Computed values

Q: What does PBEsol give for MgGeS$_{2}$ [R$\bar{3}$m]?
A: The hole eff. mass (directional harmonic avg.) is 0.756 mₑ, the Voigt–Reuss–Hill shear modulus is 45.55 GPa, the polycrystalline Young's modulus (Hill) is 113.8 GPa, the elastic stiffness coefficient c$_{11}$ is 135.8 GPa and the elastic stiffness coefficient c$_{12}$ is 43.22 GPa.

Task: estimate the LDA result for Sn$_{2}$Pb$_{2}$S$_{3}$Se [R$\bar{3}$m] (ε_[0001] = -1.5%, uniaxial).
Answer: calculated bandgap 0.00 eV

Task: estimate the r2SCAN result for Ca2Pd3In [R-3m] (remark: without LO-TO splitting).
Answer: ω$_{max}$(Γ) 236 1/cm

Q: What does OFR2 give for SbGa$_{3}$P$_{3}$As [R3m]?
A: The formation energy is -0.18 eV/atom.

Q: What does PET-OMat-S (machine-learned potential) give for Pd7Cu [Fm-3m]?
A: The aggregate compressional wave velocity V$_{P}$ is 4.228 km s⁻¹, the S-wave velocity of the polycrystalline material is 1.852 km s⁻¹ and the Debye temperature from elastic constants is 252.9 K.

Task: estimate the PBEsol result for Al$_{5}$N$_{2}$P$_{2}$Sb [R3m] (ε_[11$\bar{2}$0] = +1.5%, uniaxial).
Answer: E(ε) − E(0) 1.435 meV per atom and uniaxial normal stress (compression negative) 1.736 GPa

In the lab, unstrained SrNbNO2 (perovskite, I4/mcm) shows a band gap of 1.8 eV (powder, UV-vis diffuse reflectance spectroscopy).
Task: estimate the PBEsol result for SrNbNO2 [I4cm] (-0.5% uniaxial strain along [110]).
Answer: calculated min. direct gap 1.267 eV

Q: What does r2SCAN give for SnIn [Pm$\bar{3}$m]?
A: The V/N is 27.1 Å³/atom.

Task: estimate the PET-OMat-S (machine-learned potential) result for GeMo2SiSb2 [P-4m2].
Answer: bulk modulus 129 GPa

Task: estimate the vdW-DF2 result for GaAlB2P4 [Amm2] (-3% biaxial strain in the (001) plane).
Answer: E(ε) − E(0) 19.92 meV per atom and mean biaxial stress (tension positive) -6.615 GPa

Task: estimate the r2SCAN result for WSi [P4/nmm].
Answer: V/N 14.0 Å³/atom

Task: estimate the PBEsol result for ZnGaAlS2O2 [C2].
Answer: calculated bandgap 1.33 eV

Q: What does BEEF-vdW give for ZnHgMg$_{2}$Te$_{4}$ [P$\bar{4}$m2]?
A: The V/N is 34.5 Å³/atom.

Task: estimate the PBEsol result for Ba3WO6 [C2/m].
Answer: bulk modulus 100 GPa

Q: What does PET-OMAD-S+D3(BJ) (machine-learned potential) give for Al$_{5}$PSb$_{4}$ [R3m]?
A: The wavenumber of the lowest-lying optical phonon at the Brillouin zone centre (negative if imaginary) is 36.50 1/cm, the isotropic average of the lattice thermal conductivity tensor at room temperature is 19.84 W m-1 K-1, the lattice thermal conductivity κ$_{⊥}$ (normal to c) at room temperature is 21.82 W m-1 K-1 and the directionally averaged lattice thermal conductivity at room temperature without isotope scattering is 20.09 W m-1 K-1.

Q: What does PBEsol give for Y2NiP [Amm2]?
A: The V/N is 19.6 Å³/atom.